Computed values

At the DFT (PBE) level, Ca2ZrTiO6 in Pmm2 shows a mass density of 3.805 g/cm^3, a ⟨dNN⟩ of 2.007 angstrom, a cell length a of 3.907 angstrom, a unit-cell edge length b of 7.768 angstrom and an avg. NN distance at the Ca site (8 neighbors) of 2.625 angstrom.
According to DFT (PBEsol), L21 MnNi₂Sn (uniaxial strain ε = +2% along [110]) has a mass density of 9.083 g/cm^3, a ⟨dNN⟩ of 2.575 angstrom, a min. Mn–1NN distance of 2.573 angstrom, a d_max from Mn to its first coordination shell of 2.599 angstrom and a mean lateral strain ε_lat of -0.765 %.
According to DFT (PBE), SnGeC₆ in P4̄2m, No. 111 has a mass density of 5.710 g/cm^3, a ⟨dNN⟩ of 1.773 angstrom, a cell length a of 4.143 angstrom, a c lattice constant of 4.463 angstrom and an avg. NN distance at the C site (4 neighbors) of 1.800 angstrom.
According to DFT (PBEsol), In₅AsSb₄ in R3m, No. 160 has a mass density of 5.660 g/cm^3, a ⟨dNN⟩ of 2.764 angstrom, a cell length a of 4.552 angstrom, a c lattice constant of 55.72 angstrom and an avg. NN distance at the In site (4 neighbors) of 2.788 angstrom.
According to DFT (PBE), SnHfSe₄ in Cmmm, No. 65 has a mass density of 6.172 g/cm^3, a ⟨dNN⟩ of 2.667 angstrom, a cell length a of 9.004 angstrom, a unit-cell edge length b of 9.206 angstrom, a c lattice constant of 3.980 angstrom and an avg. NN distance at the Hf site (6 neighbors) of 2.668 angstrom.
At the DFT (PBE) level, In₂AlP₃ in P3̄m1, No. 164 (P3m1 ordered phase, 17% dissimilar pairs) shows a mass density of 4.947 g/cm^3, a ⟨dNN⟩ of 2.665 angstrom, a cell length a of 3.816 angstrom and a c lattice constant of 18.61 angstrom.
At the DFT (PBE) level, PbCaZrNbO₆ in F4̄3m, No. 216 shows a mass density of 6.316 g/cm^3, a ⟨dNN⟩ of 2.200 angstrom, a cell length a of 8.216 angstrom and an avg. NN distance at the Nb site (6 neighbors) of 2.013 angstrom.
Measurements on MgS (cubic, Fm-3m) find a density of 2.68 g/cm³ (theoretical density). At the DFT (PBE) level, B4 MgS shows a mass density of 2.026 g/cm^3, a ⟨dNN⟩ of 2.465 angstrom, a cell length a of 4.054 angstrom, a c lattice constant of 6.492 angstrom and an avg. NN distance at the Mg site (4 neighbors) of 2.467 angstrom.
According to DFT (r2SCAN), Pd3Au3Sn2 in R-3m has a mass density of 13.49 g/cm^3, a ⟨dNN⟩ of 2.754 angstrom, a cell length a of 4.549 angstrom, a c lattice constant of 23.64 angstrom and a mean distance between the Pd site and its first-shell neighbors of 2.848 angstrom.
According to DFT (r2SCAN), HfZrGe₂O₈ in Amm2, No. 38 has a mass density of 7.039 g/cm^3, a ⟨dNN⟩ of 1.927 angstrom, a cell length a of 3.560 angstrom, a unit-cell edge length b of 6.586 angstrom, a c lattice constant of 10.93 angstrom and an avg. NN distance at the Ge site (4 neighbors) of 1.906 angstrom.
Experiment gives SnO2 (P42/mnm) a density of 6.9 g/cm³ (cassiterite, average for mineral) and a = 4.74, c = 3.187 Å (powder, room-temperature XRD). According to DFT (PBE), rutile SnO2 in P42/mnm has a mass density of 6.681 g/cm^3, a ⟨dNN⟩ of 2.084 angstrom, a cell length a of 4.816 angstrom, a c lattice constant of 3.230 angstrom and a shortest interatomic distance involving Sn of 2.084 angstrom.
At the DFT (PBE) level, BiRuO3 in R3m shows a mass density of 8.848 g/cm^3, a ⟨dNN⟩ of 2.067 angstrom, a cell length a of 5.781 angstrom, a c lattice constant of 6.964 angstrom and an avg. NN distance at the Ru site (6 neighbors) of 2.052 angstrom.
At the DFT (PBEsol) level, Ba2TiNbO6 in P4/mmm shows a mass density of 6.456 g/cm^3, a ⟨dNN⟩ of 2.174 angstrom, a cell length a of 4.038 angstrom, a c lattice constant of 8.066 angstrom and an avg. NN distance at the Ti site (6 neighbors) of 2.018 angstrom.
At the DFT-LDA level, Sr2HfSnO6 in I4/m shows a mass density of 7.259 g/cm^3, a ⟨dNN⟩ of 2.147 angstrom, a cell length a of 5.645 angstrom, a c lattice constant of 8.162 angstrom and an avg. NN distance at the Sn site (6 neighbors) of 2.043 angstrom.
At the PBE+D3(BJ) level, Zn₂N in R3̄m, No. 166 shows a mass density of 6.668 g/cm^3, a ⟨dNN⟩ of 2.115 angstrom, a cell length a of 3.158 angstrom, a c lattice constant of 12.52 angstrom and an avg. NN distance at the Zn site (3 neighbors) of 2.115 angstrom.
At the DFT (PBEsol) level, Ga₃AlSbAs₃ in Pm, No. 6 shows a mass density of 5.010 g/cm^3, a ⟨dNN⟩ of 2.477 angstrom, a cell length a of 5.773 angstrom, a unit-cell edge length b of 4.089 angstrom, a c lattice constant of 8.181 angstrom and a lattice angle β of the conventional cell of 90.07 degrees.
According to DFT (PBEsol), CuAsTe₂ in P4̄m2, No. 115 has a mass density of 5.873 g/cm^3, a ⟨dNN⟩ of 2.619 angstrom, a cell length a of 4.645 angstrom and an avg. NN distance at the Te site (4 neighbors) of 2.661 angstrom.
Measurements on Mn3Ga (D0_3, Fm-3m) find a = 5.91 Å (cubic, out-of-plane parameter, film on V (001)). Measurements on Mn3Ga (tetragonal, I4/mmm) find a density of 7184 kg/m³ (300 K, from X-ray cell). At the DFT (PBEsol) level, cubic Mn₃Ga in Fm3̄m, No. 225 (remark: not the ground state) shows a mass density of 8.552 g/cm^3, a ⟨dNN⟩ of 2.455 angstrom, a cell length a of 5.669 angstrom and an avg. NN distance at the Ga site (8 neighbors) of 2.455 angstrom.
According to DFT (PBEsol), Al₃Ta₃N₈ in Pm, No. 6 has a mass density of 6.576 g/cm^3, a ⟨dNN⟩ of 1.899 angstrom, a cell length a of 7.892 angstrom, a unit-cell edge length b of 3.304 angstrom, a c lattice constant of 7.991 angstrom and a lattice angle β of the conventional cell of 116.9 degrees.
At the DFT (PBE) level, LaZrNO₂ in Pmma, No. 51 shows a mass density of 6.277 g/cm^3, a ⟨dNN⟩ of 2.163 angstrom, a cell length a of 6.023 angstrom, a unit-cell edge length b of 3.999 angstrom, a c lattice constant of 6.067 angstrom and an avg. NN distance at the Zr site (6 neighbors) of 2.114 angstrom.
According to DFT (PBE), HfTiCN in P3m1 has a mass density of 9.425 g/cm^3, a ⟨dNN⟩ of 2.209 angstrom, a cell length a of 3.104 angstrom, a c lattice constant of 5.327 angstrom and an avg. NN distance at the Ti site (6 neighbors) of 2.198 angstrom.
As measured, YTaO4 (phase not stated) has a density of 7.5 g/cm³ (Nb-activated phosphor). At the DFT (PBEsol) level, YTaO₄ in C2/c, No. 15 shows a mass density of 4.250 g/cm^3, a ⟨dNN⟩ of 1.915 angstrom, a cell length a of 13.21 angstrom, a unit-cell edge length b of 8.077 angstrom, a c lattice constant of 11.58 angstrom and a lattice angle β of the conventional cell of 122.4 degrees.
At the PBE+D3(BJ) level, GaB₃N₂As₂ in Cm, No. 8 shows a mass density of 4.497 g/cm^3, a ⟨dNN⟩ of 1.676 angstrom, a cell length a of 15.96 angstrom, a unit-cell edge length b of 2.577 angstrom, a c lattice constant of 5.293 angstrom and a lattice angle β of the conventional cell of 108.1 degrees.
According to PBE+D3(BJ), SnMgO2 in P4mm (at 3 GPa) has a mass density of 4.716 g/cm^3, a ⟨dNN⟩ of 2.045 angstrom and an avg. NN distance at the Mg site (4 neighbors) of 1.992 angstrom.
According to DFT (PBE), CuCo₂O₄ in Fd3̄m, No. 227 (under biaxial strain of +0.8% in the (001) plane) has a mass density of 6.055 g/cm^3, a ⟨dNN⟩ of 1.924 angstrom, a min. O–1NN distance of 1.915 angstrom, a d_max from O to its first coordination shell of 1.973 angstrom and an ε⊥ (normal to the (001) plane) of -1.182 %.
According to DFT (PBE), MgCdF4 in Cmmm has a mass density of 4.308 g/cm^3, a ⟨dNN⟩ of 2.061 angstrom, a cell length a of 7.051 angstrom, a unit-cell edge length b of 7.079 angstrom, a c lattice constant of 3.285 angstrom and an avg. NN distance at the Cd site (6 neighbors) of 2.257 angstrom.
At the DFT (PBEsol) level, GeSi₃C₄ in Amm2, No. 38 shows a mass density of 3.966 g/cm^3, a ⟨dNN⟩ of 1.894 angstrom, a cell length a of 3.119 angstrom, a unit-cell edge length b of 6.239 angstrom, a c lattice constant of 8.817 angstrom and an avg. NN distance at the Ge site (4 neighbors) of 1.952 angstrom.
At the PBE+D3(BJ) level, HfPtSe4 in P2/m shows a mass density of 8.520 g/cm^3, a ⟨dNN⟩ of 2.574 angstrom, a cell length a of 5.895 angstrom, a unit-cell edge length b of 3.738 angstrom, a c lattice constant of 6.102 angstrom and a lattice angle β of the conventional cell of 92.19 degrees.
At the DFT (PBEsol) level, CoAg3 in Cmmm shows a mass density of 10.36 g/cm^3, a ⟨dNN⟩ of 2.644 angstrom, a cell length a of 2.911 angstrom, a unit-cell edge length b of 4.568 angstrom, a c lattice constant of 9.217 angstrom and an avg. NN distance at the Ag site (14 neighbors) of 2.914 angstrom.
At the DFT (PBE) level, Fe8Co7Pd in P4/mmm shows a mass density of 8.515 g/cm^3, a ⟨dNN⟩ of 2.469 angstrom, a cell length a of 2.812 angstrom, a c lattice constant of 23.81 angstrom and an avg. NN distance at the Pd site (8 neighbors) of 2.687 angstrom.
Experimentally, Pr2O3 (phase not stated) has a density of 6.97 g/cm³. At the DFT (PBEsol) level, Pr₂O₃ in P6/mmm, No. 191 shows a mass density of 5.427 g/cm^3, a ⟨dNN⟩ of 2.354 angstrom, a cell length a of 6.117 angstrom, a c lattice constant of 3.114 angstrom and a shortest interatomic distance involving Pr of 2.354 angstrom.
According to DFT (PBEsol), Ge3Hf3N8 in R-3m has a mass density of 8.847 g/cm^3, a ⟨dNN⟩ of 1.971 angstrom, a cell length a of 6.148 angstrom, a c lattice constant of 14.89 angstrom and an avg. NN distance at the Hf site (6 neighbors) of 2.153 angstrom.